First-principles data

tetragonal LiFeI4 (No. 82) | r2SCAN+rVV10 | ρ_calc 4.23 g/cc | atomization energy per atom 2.71 eV per atom
orthorhombic Li3Al3Se4S2 (No. 33) | r2SCANh | theoretical E_gap 4.7 eV
monoclinic AgInF4 (No. 15) | HSE06 hybrid DFT | theoretical E_gap 3.0 eV
trigonal manganese fluorosilicate (No. 163) | r2SCAN+U | ρ_calc 3.52 g/cc | E_compound − E_competing phases 7 meV atom⁻¹
orthorhombic CuMg2AlSe4 (No. 31) | HSE06 hybrid DFT | theoretical E_gap 2.8 eV
hexagonal V2BAs (No. 194) | DFT (PBE) | ρ_calc 6.29 g/cc | atomization energy per atom 5.51 eV per atom | N(E_F) 0.40 per eV per atom
monoclinic Bi2NBr2F (No. 6) | r2SCAN+rVV10 | ρ_calc 7.78 g/cc | E_compound − E_competing phases 151 meV atom⁻¹ | atomization energy per atom 3.10 eV per atom
monoclinic cesium tetrachloroferrate(III) (No. 12) | r2SCAN+U+rVV10 | ρ_calc 3.52 g/cc [measured: CsFeCl4 (BaSO4 type, Pnma): density = 2.74 g/cm³ (single crystal)]
Rb5Nb4VO15 (Pma2) | r2SCAN+rVV10 | ρ_calc 4.91 g/cc | E_compound − E_competing phases 20 meV atom⁻¹ | atomization energy per atom 5.86 eV per atom
orthorhombic sulfur tetrabromide (No. 43) | HSE06 hybrid DFT | theoretical direct band gap 2.00 eV
monoclinic KBaVS4 (No. 11) | DFT (PBE) | ρ_calc 2.84 g/cc | E_compound − E_competing phases -53 meV atom⁻¹ | atomization energy per atom 4.32 eV per atom
monoclinic Mn2MoF7 (No. 5) | r2SCAN meta-GGA | theoretical direct band gap 2.39 eV
tetragonal magnesium thioaluminate (No. 82) | r2SCAN meta-GGA | atomic volume 22 Å³/atom [measured: MgAl2S4 (Pnma): volume = 19.10 Å³/atom (diffraction)]
KCa2Sb2 (I4/mmm) | r2SCAN meta-GGA | formation energy -0.8 eV per atom
rhombohedral Sr2Au5Cd12 (No. 166) | r2SCAN meta-GGA | ρ_calc 9.91 g/cc | E_compound − E_competing phases 40 meV atom⁻¹ | atomization energy per atom 2.05 eV per atom | N(E_F) 0.32 per eV per atom
V3As4O15 (P1) | r2SCAN+U (remark: the magnetic order is undecided) | maximum on-site magnetic moment 1.52 μB | magnetisation μ_0M 0.04 T | energy of the lowest non-ferromagnetic order relative to the ferromagnetic state -8 meV per magnetic atom